Calculated properties

[MACE-MPA-0+D3(BJ) (machine-learned potential)] La4Sc3InO12 [P-1]: energy of formation = -3.54 eV/atom
[GGA-PBE] SnSi2GeO8 [P-1]: hole mass (harmonic mean over directions) = 1.412 m_e, energy of mixing from SnGe3O8 and SnSi3O8 in the C2/m structure = 1.849 meV/atom
[GGA-PBEsol] Fe3NiB2 [Fmm2], (110) facet, t_film = 3.6 Å: mean distance to the nearest neighbour = 1.972 Å, distance between the film's outermost nuclei = 2.464 Å, shortest distance between two atoms = 1.828 Å
[GGA-PBEsol] β-Ag2Te, Cu_i⁰ defect, 24-site supercell: density of states within about 0.4 eV of the Fermi level = 0.138 states/eV per atom
[PBEsol+D3] wurtzite CdTe, (11-20) facet, t_film = 9.2 Å: surface energy = 0.39 J/m2
[GGA-PBE] Fe4Co3Pd [Im-3m] (remark: doubtful): density of states within about 0.4 eV of the Fermi level = 0.943 states/eV per atom, spin polarisation near the Fermi level = -67.12 %
[MACE-MPA-0 (machine-learned potential)] PtPdSi2 [Pmn21], (100) facet, t_film = 7.2 Å: surface energy = 1.43 J/m2
[rev-vdW-DF2] GeBiSbTe4 [P2/m]: mean electron mass = 0.12 m_e
[r²SCAN] PdTe2 [Pa-3], (111) facet, t_film = 7.6 Å: mean distance to the nearest neighbour = 2.663 Å, distance between the film's outermost nuclei = 6.240 Å, shortest distance between two atoms = 2.623 Å
[GGA-PBE] rock-salt YP, La_Y defect, 1 out of 16 (remark: doubtful: it includes the strain energy of another functional's geometry): substitution energy = 0.35 eV
[PET-OMAD-S (machine-learned potential)] SnGe2SSe2 [P3m1], (11-20) facet, t_film = 4.0 Å: surface energy = 0.25 J/m2
[GGA-PBEsol] Ti4CN [Cmmm], (100) surface, 10.6 Å film: density of states within about 0.2 eV of the Fermi level = 0.855 states/eV per atom
[AM05] Ti2SiGe [Pmmm], Zn substituting for Si, 1 in 8 (remark: doubtful: it includes the strain energy of another functional's geometry): substitution energy = 0.66 eV
[optB88-vdW] ordered PbS0.5Se0.5 [P3m1], (11-20) facet, t_film = 4.2 Å: calculated smallest direct gap = 1.578 eV; vs measured: bulk PbS0.5Se0.5 (alloy, Fm-3m): band gap = 0.33 eV (300 K)
[DFT-LDA] TiMoN2 [P-6m2], (11-20) facet, t_film = 5.7 Å: density of states within about 0.2 eV of the Fermi level = 0.710 states/eV per atom
[revPBE] Sn3SiGeC3 [P3m1], sheet, 1 layer (remark: doubtful: it includes the strain energy of another functional's geometry): cleavage energy = 0.07 J/m2
[PBE+D3(BJ)] TaSnSe4 [P2/m] (remark: doubtful: the cell's symmetry or starting geometry may have kept it from a lower structure): mean distance to the nearest neighbour = 2.620 Å
[HSE06@PBE] scheelite-type AgReO4: calculated widest gap near the Fermi level = 3.786 eV, calculated gap between filled and empty levels = 3.786 eV
[GGA-PBEsol] SnPtS2Se2, 2D sheet: ionization energy = 5.43 eV
[PET-MAD-S 1.6+D3(BJ) (machine-learned potential)] Rb4B4Se5S7 [P1]: energy of formation = -0.85 eV/atom
[r²SCAN] SnGe2O6 [C2/c], (001) surface, 5.3 Å film: electron affinity = 5.51 eV
[r²SCAN] ZrVC2 [R-3m], (11-20) surface, 7.8 Å film: density of states within about 0.2 eV of the Fermi level = 0.343 states/eV per atom
[HSEsol] CuNi2I6 [C2/m] (remark: not the ground state): calculated band gap = 0.00 eV
[GGA-PBE] ordered Hf0.5Zr0.5O2 [P21/c], (001) facet, t_film = 10.7 Å: calculated band gap = 3.63 eV
[HSEsol] quartz-type GeO2, (0001) facet, t_film = 9.5 Å: calculated band gap = 5.45 eV; vs measured: bulk GeO2 (hexagonal, quartz type, P3121): band gap = 6.6 eV
[GGA-PBEsol] GeBiSbSe4, As_Se defect (next to 3 Bi and 3 Sb) in a sheet, 1 out of 16: lattice constant a = 3.973 Å, height between the outermost atoms = 10.32 Å, mean distance from the doped site to its 6 nearest neighbours = 2.934 Å, change in area per atom = -0.811 %
[HSE06@PBE] zinc-blende GaP [F-43m], (110) facet, t_film = 5.8 Å: calculated band gap = 1.13 eV; vs measured: bulk GaP (zinc blende, F-43m): band gap = 2.34 eV (10 K)
[HSE] Y4Sc8In4CN15 [Fmm2]: calculated widest gap near the Fermi level = 1.177 eV, calculated gap between filled and empty levels = 0.000 eV
[vdW-DF2] NiSi2 [Fm-3m], Au substituting for Ni, 1 in 8: density of states within about 0.4 eV of the Fermi level = 0.300 states/eV per atom
[DFT-LDA] TaP [P-6m2], (11-20) surface, 6.6 Å film (remark: doubtful): density of states within about 0.2 eV of the Fermi level = 0.551 states/eV per atom
[GGA-PBE] SnBi [I-4m2], (100) surface, 18.6 Å film: surface energy = 0.24 J/m2
[PET-MAD-S 1.6 (machine-learned potential)] PbFBr [P4/nmm]: energy of formation = -1.94 eV/atom